Simulation summary

crystal; symmetry; system; lab value; functional; result
trigonal BiCd₂PTe₆; P31m, trigonal; -; -; PBE+D3(BJ); "theoretical density 6.906 g/cm³; average distance from each atom to its closest neighbor 2.800 Å; cell parameter a 7.064 Å; c 6.847 Å; average of the 5 shortest interatomic distances from the Bi site 3.098 Å"
Ge5Si7; Cm; -0.5% biaxial strain in the (001) plane; -; DFT-PBEsol; reciprocal of the direction-averaged inverse hole effective mass 0.164 m0
rhombohedral In₂SeS; R3m, rhombohedral; applied [11̄00]–[0001] shear of +3.38%; -; PBE+D3(BJ); "average distance from each atom to its closest neighbor 2.596 Å; minimum distance from Se to its nearest neighbors 2.637 Å; first-shell Se bond distance (max.) 2.642 Å"
cubic CsO₄Cl; -; uniaxially strained by -0.5% along [110]; unstrained CsO4Cl (F-43m): volume = 21.01 Å³/atom (diffraction); DFT (LDA); volume per atom 18.4 Å^3/atom
cubic FeSr₂TeO₆; Fm3̄m, cubic; -; -; WC; net spin moment 0.41 μB/atom
InGa5P6; Cm; -; -; DFT-PBE; reciprocal of the direction-averaged inverse hole effective mass 0.237 m0
cubic SrCuH₃; Pm3̄m, cubic; -; -; DFT-PBEsol; lowest q = 0 optical phonon frequency ν_opt (minus sign if imaginary) 119.7 cm⁻¹
orthorhombic Ga₄InAs₅; Imm2, orthorhombic; +2% isotropic strain within the (001) plane; Ga0.8In0.2As (alloy, F-43m): band gap = 1.13 eV (film, 300 K, direct, epitaxial single crystal on (100) GaAs, n = 1e17 to 1e18 cm-3, electroreflectance); DFT-PBE; calculated VBM–CBM gap 0.00 eV
Zn3S2Se; Cm; -; -; DFT-r2SCAN; "theoretical density 4.558 g/cm³; average distance from each atom to its closest neighbor 2.354 Å; cell parameter a 14.36 Å; unit cell dimension b 3.871 Å; c 9.237 Å; β (conventional cell) 105.7 °"
4H-GeC; -; initial structure: P63mc; -; DFT-HSE06; calculated direct gap E_g,dir 4.241 eV
monoclinic NiCo₃Si₈; C2/m, monoclinic; uniaxially strained by -1.2% along [001]; -; GFN1-xTB (tight binding); "E(ε) − E(0) 0.683 meV per atom; stress along the uniaxial loading direction (positive for tension) -1.404 GPa"
tetragonal Ti₃SrBa₂O₉; P4/mmm, tetragonal; -; -; DFT-PBE; ΔH_f -3.11 eV atom⁻¹